PET-MAD-S 1.6 (machine-learned potential) run on Pt4Pd4Bi (space group I4/mmm) finished: volume per atom = 16.1 Å^3/atom
HSE run on Y2Cu3Al2 (space group C2/m) finished: volume per atom = 18.6 Å^3/atom
PET-MAD-S 1.6 (machine-learned potential) run on NbMoRuC (space group P-6m2) finished: volume per atom = 13.3 Å^3/atom
r²SCAN run on hcp aluminum finished: volume per atom = 16.0 Å^3/atom [measured: Al (Fm-3m): volume = 16.41 Å³/atom (diffraction)]
r²SCAN run on KZrF5 (space group Immm) finished: volume per atom = 20.2 Å^3/atom [measured: KZrF5 (P-1): volume = 13.64 Å³/atom (293 K, diffraction)]
r²SCAN run on MoWSb3 (space group Cm) finished: volume per atom = 21.3 Å^3/atom
PET-MAD-S 1.6 (machine-learned potential) run on Nb2RuAl3 (space group P6_3/mmc) finished: volume per atom = 15.4 Å^3/atom
GGA-PBEsol run on Ba2EuCu6Al3 (space group C2/m) finished: volume per atom = 21.2 Å^3/atom
HSE run on Cu3Ag3O2 (space group P1) finished: volume per atom = 13.3 Å^3/atom
HSE run on La2AgZn (space group Pm) finished: volume per atom = 28.3 Å^3/atom
r²SCAN run on Ra2TlTaO6 (space group Fm-3m) finished: volume per atom = 15.4 Å^3/atom
r²SCAN run on neodymium nitride (space group Fm-3m) finished: volume per atom = 16.7 Å^3/atom [measured: volume = 17.18 Å³/atom (diffraction)]